Calculated properties

Calculations on UFe3B2 [P6/mmm] (+4.5% biaxial strain in the (0001) plane) with DFT (PBEsol) (remark: without LO-TO splitting) yield a highest zone-center phonon of 665 cm⁻¹.

Calculations on tetragonal Ti5PbSi2 [I4/mcm] with SevenNet-0 (machine-learned potential) yield a volume of 17.2 Å³ per atom.

With DFT (r2SCAN), we obtain for silicon-V (initial symmetry P6/mmm) a lattice constant a of 2.651 Å, a lattice constant c of 2.459 Å, a density of 3.116 g/cm³, a mean distance to the nearest neighbour of 2.459 Å and a shortest distance from Si to another atom of 2.459 Å. In the lab, Si (diamond type, Fd-3m) shows a density of 2.33 g/cm³.

Calculations on anti-rutile dititanium nitride with r2SCAN-L yield a density of states within about 0.2 eV of the Fermi level of 0.480 states/eV per atom.

With r2SCAN+rVV10, we obtain for monoclinic In2ZrSe3 [P21/m] (-2.4% equibiaxial strain in (010)) a lattice constant a of 7.957 Å, a lattice constant b of 3.895 Å, a lattice constant c of 10.19 Å, a density of 5.919 g/cm³, a mean distance to the nearest neighbour of 2.767 Å and a shortest distance from In to its first shell of neighbours of 2.917 Å.

With PBEsol+D3(BJ), we obtain for InAl3PAs3 [Pmm2] a volume of 22.8 Å³ per atom.

With hybrid DFT (HSE06), we obtain for Mo4ZrN4 [I4/m] (remark: doubtful: it includes the strain energy of another functional's geometry) a formation energy of -0.47 eV per atom.

With MACE-MPA-0 (machine-learned potential), we obtain for orthorhombic Ni5CoPd3Pt [Pmm2] a volume of 12.9 Å³ per atom.

Calculations on rhombohedral Cd5Se4Te [R3m] with SevenNet-0 (machine-learned potential) yield a shear modulus (Hill average) of 11.74 GPa, a Young's modulus (Hill average) of 32.18 GPa, an elastic constant C11 of 59.33 GPa, an elastic constant C12 of 33.29 GPa, an elastic constant C13 of 31.08 GPa and an elastic constant C33 of 64.73 GPa.

With DFT (PBEsol), we obtain for cubic Na2AgRhCl6 [Fm-3m] a hole mass (harmonic mean over directions) of 2.073 m_e.

Calculations on trigonal In8P4As3Sb [P3m1] with MACE-MPA-0 (machine-learned potential) yield an elastic constant C44 of 20.69 GPa, a Poisson's ratio (Hill average) of 0.321, a Vickers hardness (empirical estimate) of 3.437 GPa, a longitudinal speed of sound in a polycrystal of 4.154 km/s, a transverse speed of sound in a polycrystal of 2.134 km/s and an elastic Debye temperature of 232.0 K.

With DFT-LDA, we obtain for monoclinic PdPbS4 [P2/m] (constrained to the PdSnS4 lattice) (remark: doubtful: it relaxed to a cell whose proportions differ from the given one's by over 8%) a density of states within about 0.2 eV of the Fermi level of 0.304 states/eV per atom.

With rVV10, we obtain for NiTe2 [R-3m] a density of 6.568 g/cm³, a mean distance to the nearest neighbour of 2.621 Å, a lattice constant a of 3.912 Å, a lattice constant c of 17.96 Å and a mean distance from the Te site to its 3 nearest neighbours of 2.621 Å. As measured, NiTe2 (melonite, P-3m1) has a density of 7.73 g/cm³ (natural mineral, composition may vary towards NiTe).

Calculations on cubic ScPtCuSn [F-43m] with PET-OMat-S (machine-learned potential) yield a shear modulus (Hill average) of 23.25 GPa, a Young's modulus (Hill average) of 65.56 GPa, an elastic constant C11 of 126.2 GPa, an elastic constant C12 of 118.7 GPa, an elastic constant C44 of 60.71 GPa and a Poisson's ratio (Hill average) of 0.410.

Calculations on triclinic Zn3CdGa2N2O4 [P1] (-1.5% strain applied along the [100] axis) with DFT (r2SCAN) yield a lattice constant a of 5.241 Å, a lattice constant b of 5.664 Å, a lattice constant c of 5.721 Å, a density of 6.061 g/cm³, a mean distance to the nearest neighbour of 1.939 Å and a shortest distance from N to its first shell of neighbours of 1.876 Å.

With HSE06+D3(BJ), we obtain for C18H4Br4N4S4 [P-1] (remark: doubtful: it includes the strain energy of another functional's geometry) a formation energy of 0.11 eV per atom.

Calculations on tetragonal Ba3Lu2S6 [I4/mmm] with DFT (r2SCAN) yield a formation energy of -2.36 eV per atom.

Calculations on hexagonal palladium sulfide (PdS) [P63/mmc] with DFT-LDA yield a volume of 15.4 Å³ per atom. In the lab, PdS (P42/m) shows a volume of 17.08 Å³/atom (diffraction).

Calculations on rhombohedral Zr3O [R-3c] (+3% (11-20) biaxial strain, out-of-plane dimension fixed) with vdW-DF2 yield a density of states within about 0.2 eV of the Fermi level of 0.535 states/eV per atom, an energy relative to the unstrained cell of 26.77 meV/atom and a mean in-plane stress, positive in tension of 7.051 GPa.

With PBEsol+DMFT, we obtain for orthorhombic Mn2BiSb3 [Fmm2] (constrained to the Ti2BiSb3 lattice) a largest lasting moment of a d shell in the paramagnet of 3.247 μB and a largest instantaneous moment of a d shell of 3.462 μB.

Calculations on Y2Ru2O7 [Fd-3m] (-0.5% uniaxial strain along [001]) with PBEsol+DMFT yield a largest lasting moment of a d shell in the paramagnet of 1.666 μB and a largest instantaneous moment of a d shell of 2.071 μB.

With DFT (r2SCAN), we obtain for rhombohedral Sc2RuAlO6 [R-3] a largest spin moment on one atom of 0.831 μB.

Calculations on tetragonal Sr2ZrPt3Sb4 [P-4m2] (+2.4% (001) biaxial strain, out-of-plane dimension fixed) with LDA+SOC yield a density of states within about 0.2 eV of the Fermi level of 0.442 states/eV per atom and a mean in-plane stress, positive in tension of 4.425 GPa.

With DFT-LDA, we obtain for ScZr4In [Cmmm] (remark: doubtful: it includes the strain energy of another functional's geometry) a formation energy of -0.17 eV per atom.

Calculations on zinc-blende mercury sulfide (+1.5% equibiaxial strain in (001)) with hybrid DFT (HSE06) (remark: doubtful: the k-mesh, or the interpolation on it, may be too coarse) yield an energy relative to the unstrained cell of 2.493 meV/atom and a mean in-plane stress, positive in tension of 0.897 GPa.

Calculations on tetragonal VPd5Te [P4/mmm] (-1.5% strain applied along the [001] axis) with DFT (PBEsol) yield a volume of 16.3 Å³ per atom.

Calculations on monoclinic Cu3AsS4 [Pc] with OFR2 (remark: doubtful: it includes the strain energy of another functional's geometry) yield an energy relative to the I-42m order of 42.66 meV/atom.

With DFT (r2SCAN), we obtain for rock-salt magnesium sulfide [Fm-3m] a hole mass (harmonic mean over directions) of 0.526 m_e.

With MGGAC, we obtain for trigonal Cd2PbSe2Te [P3m1] an electron effective mass of 0.60 electron masses.

With DFT (r2SCAN), we obtain for BaAgAlF6 [P312] (at 3 GPa) a lattice constant a of 5.701 Å, a lattice constant c of 4.909 Å, a density of 4.641 g/cm³, a mean distance to the nearest neighbour of 1.954 Å, a shortest distance from F to its first shell of neighbours of 1.805 Å and a longest distance from F to its first shell of neighbours of 1.805 Å.

Calculations on monoclinic Co4Ru3Al [Cm] with DFT (PBEsol) yield a mean distance from the Ru site to its 12 nearest neighbours of 2.622 Å.

With hybrid DFT (HSE06), we obtain for Ag2HfSeO6 [Fm-3m] (remark: doubtful: two programs disagree under PBEsol) a density of 8.364 g/cm³.